## cubic Mg7MnSc16O32 [No. 215]
r2SCAN0 results
volume: 12 Å³/atom

## orthorhombic Ca3Pt2Bi3 [No. 63]
r2SCAN+rVV10 results
volume: 26 Å³/atom

## monoclinic K2Nb3Br9 [No. 12]
r2SCAN+rVV10 results
volume: 29 Å³/atom

## ilmenite-type LiTaO3 [R-3]
HSE06 results
volume: 11 Å³/atom
lab value: LiTaO3 (R3c): volume 10.56 Å³/atom (diffraction)

## tetragonal Ti4TaAl3 [No. 123]
r²SCAN results
volume: 16 Å³/atom

## triclinic Co8GaO4(PO4)3F4 [No. 1]
r2SCAN+U results
volume: 11 Å³/atom

## Sc4HfCo5 [P4/mmm]
r²SCAN results
volume: 16 Å³/atom

## orthorhombic SnVO4 [No. 65]
HSE06 results
volume: 11 Å³/atom

## hexagonal Zr5Sn3O [No. 193]
r2SCAN+rVV10 results
volume: 20 Å³/atom

## orthorhombic ZnGeAsP [No. 24]
r2SCAN+rVV10 results
volume: 21 Å³/atom

## BiInSeS2 [P21/m]
HSE06 results
volume: 27 Å³/atom

## hexagonal Mg2Mn3O8 [No. 186]
HSE06 results
volume: 10 Å³/atom

## monoclinic Ba5SrO6 [No. 12]
r²SCAN results
volume: 21 Å³/atom

## orthorhombic InCrO3 [No. 62]
r²SCAN results
volume: 10 Å³/atom

## 1T-MnSe2 [No. 164]
r²SCAN results
volume: 22 Å³/atom
lab value: MnSe2 (Pa-3): volume 22.02 Å³/atom (diffraction)

## orthorhombic Y2FeSbO7 [No. 74]
r²SCAN results
volume: 12 Å³/atom

## triclinic AuInF6 [No. 2], without spin polarization
r²SCAN results
volume: 15 Å³/atom

## tetragonal CaTiO3 perovskite
r2SCAN+rVV10 results
volume: 11 Å³/atom
lab value: volume 11.76 Å³/atom (298 K, diffraction)

## triclinic Ba8InRh7F40 [No. 2]
r²SCAN results
volume: 14 Å³/atom

## L10 NiCu [No. 123]
r²SCAN results
volume: 11 Å³/atom

## cubic Mg3HgSe4 [No. 215]
r2SCAN+rVV10 results
volume: 27 Å³/atom

## IrSi64 [R-3m]
revTPSS results
volume: 20 Å³/atom

## tetragonal Mg36Ir17Au [No. 123]
r²SCAN results
volume: 17 Å³/atom

## tetragonal ScAsS [No. 129]
r²SCAN results
volume: 18 Å³/atom